Calculated properties

1. SrAl2HfO6 (Imm2, orthorhombic): DFT (PBEsol) calculated E_g^dir 4.048 eV
2. Cd5Pb3Te8 (Cm, monoclinic): PBEsol+D3(BJ) calculated E_g^dir 1.094 eV
3. vacancy-ordered double perovskite Rb2PtBr6 (Fm-3m, cubic), with the lattice vectors of K2PtBr6: HSE06@PBE calculated E_g^dir 2.191 eV
4. SnO2 (P4_2/nmc, tetragonal): HSEsol calculated E_g^dir 2.554 eV; vs lab value: SnO2 (P42/mnm): band gap = 3.59 eV
5. Ge2CO6 (C222, orthorhombic), under 2.5 GPa: HSE06@PBE calculated E_g^dir 5.333 eV
6. CsRbSnF6 (P3m1, trigonal), +1% isotropic strain within the (10-10) plane: DFT (PBEsol) calculated E_g^dir 5.407 eV
7. Ge2SSe, nanosheet: DFT (PBE) calculated E_g^dir 1.418 eV
8. beta-Li3AsO4, ε = +2.4% along [001], all other strain components zero: HSE06@PBE calculated E_g^dir 6.175 eV